DFT results

With PET-OMat-S (machine-learned potential), we obtain for RuCo2GeSi2 [P4mm] (remark: without LO-TO splitting) a maximum zone-center phonon frequency (no LO-TO splitting) of 368 cm-1.
With r²SCAN, we obtain for SrZrSi2O7 [Cmcm] (remark: without LO-TO splitting) a maximum zone-center phonon frequency (no LO-TO splitting) of 1211 cm-1.
With HSE06, we obtain for Mg2Cu3Sb [P-3m1] (remark: without LO-TO splitting) a maximum zone-center phonon frequency (no LO-TO splitting) of 253 cm-1.
Calculations on In2Ga5As6Sb [R3m] with PET-OMAD-S (machine-learned potential) (remark: without LO-TO splitting) yield a maximum zone-center phonon frequency (no LO-TO splitting) of 258 cm-1.
Calculations on V2GaN [R-3m] with r²SCAN (remark: without LO-TO splitting) yield a maximum zone-center phonon frequency (no LO-TO splitting) of 646 cm-1.
With r²SCAN, we obtain for Hf2CrN [Immm] (remark: doubtful: the run may have ended in a false, metastable or unconverged electronic or spin state; without LO-TO splitting) a maximum zone-center phonon frequency (no LO-TO splitting) of 783 cm-1.
With PET-MAD-S 1.6 (machine-learned potential), we obtain for KLi2F3 [Immm] (remark: without LO-TO splitting) a maximum zone-center phonon frequency (no LO-TO splitting) of 488 cm-1.
With PET-OMAD-S (machine-learned potential), we obtain for hcp ruthenium metal [P63/mmc] (remark: without LO-TO splitting) a maximum zone-center phonon frequency (no LO-TO splitting) of 254 cm-1.
With rVV10, we obtain for PSF3 (thiophosphoryl trifluoride) [Pmn21] (P = 1.5 GPa) (remark: without LO-TO splitting) a maximum zone-center phonon frequency (no LO-TO splitting) of 895 cm-1.
With HSE06, we obtain for NiB (nickel monoboride) [Cmcm] (remark: without LO-TO splitting) a maximum zone-center phonon frequency (no LO-TO splitting) of 799 cm-1.
With r²SCAN, we obtain for BeGaAlSe4 [I-4] (biaxially strained by -1.6% in the (001) plane) (remark: without LO-TO splitting) a maximum zone-center phonon frequency (no LO-TO splitting) of 479 cm-1.
With r²SCAN, we obtain for BaSrCa2As2O [I4mm] (at the lattice parameters of BaSrCa2Sb2O) (remark: without LO-TO splitting) a maximum zone-center phonon frequency (no LO-TO splitting) of 310 cm-1.
Calculations on CdHgMg4S6 [P3m1] with r²SCAN (remark: without LO-TO splitting) yield a maximum zone-center phonon frequency (no LO-TO splitting) of 400 cm-1.
Calculations on wurtzite zinc(II) oxide [P63mc] (+1% [1-100] uniaxial strain, lateral dimensions fixed) with HISS (remark: without LO-TO splitting) yield a maximum zone-center phonon frequency (no LO-TO splitting) of 568 cm-1. Measurements on unstrained ZnO (P63mc) find a highest zone-centre phonon of 551.7 cm⁻¹ (single crystal, 10 K, inelastic neutron scattering).
With r2SCAN+D4, we obtain for NaSr2O6I [R-3] (remark: without LO-TO splitting) a maximum zone-center phonon frequency (no LO-TO splitting) of 739 cm-1. Experiment gives NaSr2O6I (P21/c) a highest zone-centre phonon of 725 cm⁻¹ (powder, Raman spectroscopy).
Calculations on AgSr2Br5 [C2/c] with PET-OMat-S (machine-learned potential) (remark: without LO-TO splitting) yield a maximum zone-center phonon frequency (no LO-TO splitting) of 136 cm-1.
Calculations on orthorhombic chromium monoboride (+2.25% shear, axes [001] and [010]) with CHGNet 0.3.0 (machine-learned potential) (remark: without LO-TO splitting) yield a maximum zone-center phonon frequency (no LO-TO splitting) of 525 cm-1.
Calculations on SrPtAuZn [R3m] (at the lattice parameters of SrPtCuZn) with MACE-MPA-0 (machine-learned potential) (remark: without LO-TO splitting) yield a maximum zone-center phonon frequency (no LO-TO splitting) of 194 cm-1.
With PET-OMat-S (machine-learned potential), we obtain for Ru2GeGa [P4/mmm] (remark: without LO-TO splitting) a maximum zone-center phonon frequency (no LO-TO splitting) of 232 cm-1.
Calculations on Na3LiSr2O4 [Cm] (biaxially strained by -1% in the (100) plane) with PBEsol (remark: without LO-TO splitting) yield a maximum zone-center phonon frequency (no LO-TO splitting) of 473 cm-1.
Calculations on In4NAs3 [P3m1] (P = 1.5 GPa) with GFN1-xTB (tight binding) (remark: without LO-TO splitting) yield a maximum zone-center phonon frequency (no LO-TO splitting) of 434 cm-1.
With MACE-MPA-0 (machine-learned potential), we obtain for VRuPtAu [Pmmm] (biaxially strained by +3% in the (100) plane) (remark: without LO-TO splitting) a maximum zone-center phonon frequency (no LO-TO splitting) of 196 cm-1.
With r²SCAN, we obtain for Na4H2O2BrCl [Pm] (remark: without LO-TO splitting) a maximum zone-center phonon frequency (no LO-TO splitting) of 3773 cm-1.
With r²SCAN, we obtain for MgAuZn2Se4 [I-42m] (biaxially strained by +1.2% in the (001) plane) (remark: without LO-TO splitting) a maximum zone-center phonon frequency (no LO-TO splitting) of 284 cm-1.